First-principles data

Calculations on MgCdSSe (Pmn21) with PET-OMat-S (machine-learned potential) yield a volume of 26.5 Å³/atom. With PET-OMat-S (machine-learned potential), we obtain for Ga2Se2Te (I41md) (uniaxial strain ε = +0.5% along [001]) a volume of 30.4 Å³/atom. In experiments on unstrained Ga2Se2Te (I41md), the volume is 28.26 Å³/atom (diffraction). With DFT (r2SCAN), we obtain for Sn3FeTi2 (Cmmm) (remark: not the ground state; doubtful) a volume of 21.4 Å³/atom. Calculations on La2AsTe (R-3m) (ε_biax = +0.5% in the (11-20) plane) with DFT (LDA) yield a volume of 30.4 Å³/atom. With DFT (PBEsol), we obtain for ordered BeSe0.25Te0.75 (P-4m2) a volume of 20.8 Å³/atom. With rVV10, we obtain for WTiS2Se2 (P-6m2) a volume of 20.5 Å³/atom. With DFT (r2SCAN), we obtain for V2YLaO8 (I-4) (ε_biax = -3% in the (100) plane) a volume of 12.3 Å³/atom. With HSE12s+SOC, we obtain for Sn3Mo4Sc4Ge (I4mm) a volume of 19.4 Å³/atom. With LAK, we obtain for HfSb2 (I4/mcm) a volume of 24.9 Å³/atom. Experiment gives HfSb2 (Pnnm) a volume of 24.00 Å³/atom (diffraction). Calculations on gamma-Ge3N4 with r2SCAN+D3(BJ) yield a volume of 9.8 Å³/atom. With hybrid DFT (HSE06), we obtain for PbSnGe2 (Pmc21) a volume of 30.2 Å³/atom. Calculations on HfO (P-62m) with DFT (r2SCAN) yield a volume of 12.4 Å³/atom. With SOGGA11, we obtain for Ni4Li2AsP3 (Amm2) a volume of 13.9 Å³/atom. Calculations on ZnSrO2 (R-3m) with PBEsol+D3(BJ)+U yield a volume of 17.7 Å³/atom. Measurements on ZnSrO2 (Pnma) find a volume of 13.90 Å³/atom (diffraction). With DFT (PBEsol), we obtain for CdZn3Be4Se8 (P1) a volume of 20.0 Å³/atom. Calculations on Ga2SeS3 (P1) with hybrid DFT (HSE06) yield a volume of 23.9 Å³/atom. With DFT (LDA), we obtain for rock salt BaO (Fm-3m) (ε_biax = -1% in the (001) plane) a volume of 20.1 Å³/atom. With N12, we obtain for Al2CuZnNi4 (Cmmm) a volume of 11.5 Å³/atom. With hybrid DFT (HSE06), we obtain for RuCoGa2 (P4/mmm) a volume of 12.5 Å³/atom. With DFT (PBEsol), we obtain for Al2Rh (Cmcm) a volume of 13.9 Å³/atom. With EAM (force field), we obtain for Ta5Fe (P4/mmm) (-1.2% biaxial strain in the (100) plane) a volume of 16.5 Å³/atom. Calculations on Zn2BeMnO4 (I-42m) with hybrid DFT (HSE06) yield a volume of 10.7 Å³/atom. With optB88-vdW, we obtain for ordered GaAs0.8Sb0.2 (I-4m2) a volume of 25.4 Å³/atom. Calculations on ordered Ba0.8Sr0.2Te (R-3m) (uniaxial strain ε = +1.2% along [0001]) with SevenNet-0 (machine-learned potential) yield a volume of 42.8 Å³/atom. With PET-OMat-S (machine-learned potential), we obtain for InGa2N3 (Imm2) a volume of 13.1 Å³/atom. With DFT (r2SCAN), we obtain for Ag2AsS3 (Imm2) (ε_biax = -3% in the (100) plane) a volume of 21.5 Å³/atom. With PET-OMat-S (machine-learned potential), we obtain for Al2Cu3Ni (P-3m1) a volume of 12.7 Å³/atom. With PET-OMAD-S+D3(BJ) (machine-learned potential), we obtain for AuZrCaLi (F-43m) a volume of 19.5 Å³/atom. With MS1, we obtain for MgLi4N2 (R-3m) a volume of 10.5 Å³/atom. With DFT (PBEsol), we obtain for Hg2Zn3MgS5Se (Cm) a volume of 22.1 Å³/atom. Calculations on Zn3AuCa (I4mm) with r2SCAN+D3(BJ)-ATM yield a volume of 19.0 Å³/atom. With HSE12, we obtain for B19 CdAu a volume of 18.9 Å³/atom. When it is measured, the volume is 18.27 Å³/atom (diffraction).